First-principles data

HSE06 predicts that inverse Heusler SnRuMn₂ (-1.5% biaxial strain in the (111) plane) has an atomic volume of 15.7 A^3/atom.

r²SCAN predicts that CuLiHf₄ (space group Cmmm) has an atomic volume of 19.0 A^3/atom.

PET-OMat-S (machine-learned potential) gives NiPd₂Ta (space group P4/mmm) (-2.4% biaxial strain in the (001) plane) an atomic volume of 14.4 A^3/atom.

PBEsol predicts that CuZn2Ge (space group Pmm2) has an atomic volume of 14.4 A^3/atom.

r²SCAN gives SiC (space group C2/m) an atomic volume of 10.8 A^3/atom. As measured, SiC (R3m) has a volume of 10.36 Å³/atom (diffraction).

r²SCAN predicts that CrB-type nickel monoboride has an atomic volume of 7.9 A^3/atom. Measurements on it find a volume of 8.02 Å³/atom (diffraction).

PBEsol predicts that AlIrRuHf (space group F4̄3m) (-1% uniaxial strain along [111]) has an atomic volume of 15.0 A^3/atom.

WC gives VAsP (space group C2/m) an atomic volume of 14.9 A^3/atom.

r²SCAN gives Zn₄Fe₂Mn (space group R3̄m) an atomic volume of 13.2 A^3/atom.

r²SCAN predicts that ZnBeS₂ (space group Pmc2₁) has an atomic volume of 16.9 A^3/atom.

optB88-vdW predicts that CrWCu8 (space group P2/m) has an atomic volume of 12.4 A^3/atom.

LDA+U predicts that ordered Cd₀.₆Hg₀.₄S₀.₂Se₀.₈ (space group R3m) has an atomic volume of 27.0 A^3/atom.

SG4 predicts that K2SnF6 (space group P-31m) has an atomic volume of 18.3 A^3/atom.

optB88-vdW gives CdHg4Se3Te2 (space group Imm2) (+1.6% biaxial strain in the (001) plane) an atomic volume of 31.8 A^3/atom.

MS2 gives WRu2Pt (space group P4/mmm) an atomic volume of 14.2 A^3/atom.

PET-OMat-S (machine-learned potential) predicts that Al₄Ni₃Rh (space group Im3̄m) has an atomic volume of 12.5 A^3/atom.

HSE06 gives PbZn5S4Te2 (space group Cm) an atomic volume of 24.9 A^3/atom.

HSE06 gives CoFeMn₂Ba₂P₄ (space group C222) an atomic volume of 17.7 A^3/atom.

r2SCAN0 predicts that kesterite SnZnAgCuS₄ has an atomic volume of 21.3 A^3/atom.

MACE-MPA-0 (machine-learned potential) gives HfAl₂SrO₆ (space group R3) an atomic volume of 10.9 A^3/atom.

PET-MAD-S 1.6 (machine-learned potential) predicts that ordered Hf₀.₅Zr₀.₅PS (space group Imm2) has an atomic volume of 18.0 A^3/atom.

HSE06 gives ZrVO4 (space group Pc) an atomic volume of 10.6 A^3/atom.

LDA predicts that half-Heusler CoNbGe has an atomic volume of 14.6 A^3/atom.

PBEsol gives GaIn₄BP₆ (space group C222) an atomic volume of 21.7 A^3/atom.

r²SCAN gives ordered Cs₁.₅Na₀.₅AuAs₀.₅P₀.₅ (space group Pm) an atomic volume of 37.3 A^3/atom.

PBEsol predicts that HfPt2Si2 (space group I4/mmm) has an atomic volume of 15.7 A^3/atom.

HSE06 predicts that ordered GaAs₀.₂₅P₀.₂₅Sb₀.₅ (space group I4̄) (+0.5% uniaxial strain along [100]) has an atomic volume of 25.1 A^3/atom.

PBEsol+D3 predicts that gallium monoxide (space group F4̄3m) has an atomic volume of 13.5 A^3/atom.

HSE06 predicts that ZrBaN₂ (space group I4̄2d) has an atomic volume of 19.3 A^3/atom.

LC-ωPBE gives BiGa₄As₃ (space group P4̄3m) an atomic volume of 23.4 A^3/atom.

rVV10 predicts that dehydroxylated pyrophyllite (Al2Si4O11) (space group P-1) (+2.25% biaxial strain in the (001) plane) has an atomic volume of 13.7 A^3/atom. When unstrained Al2Si4O11 (P-1) is measured, the volume is 13.02 Å³/atom (diffraction).

SevenNet-0 (machine-learned potential) gives Bi2TaNbO8 (space group C2) an atomic volume of 13.6 A^3/atom.